When GaP0.75As0.25 (alloy, F-43m) is measured, the band gap is 2.12 eV (300 K, indirect, single-crystal epitaxial film, optical measurement).
Q: What does GW (G0W0 from PBEsol) give for ordered GaP0.75As0.25 [P-4m2]?
A: The calculated band gap Eg is 1.86 eV.

In experiments on K2PdC2 (P-3m1), the optical gap is 2.55 eV (at the absorption edge's inflection point, at an unstated temperature, by diffuse reflectance, on a powder).
Task: estimate the HSE06@PBE result for K2PdC2 [P-3m1].
Answer: calculated band gap Eg 2.31 eV

Experiment gives GaP (F-43m) a band gap of 2.3 eV (zinc-blende, indirect).
Task: estimate the vdW-DF2 result for zinc-blende GaP [F-43m].
Answer: calculated band gap Eg 1.73 eV

Experiment gives unstrained SrS (Fm-3m) a band gap of 4.32 eV (an indirect gap, at an unstated temperature).
Task: estimate the PW91 result for rock-salt SrS ([001] axis strained uniaxially by +0.5%).
Answer: calculated band gap Eg 2.43 eV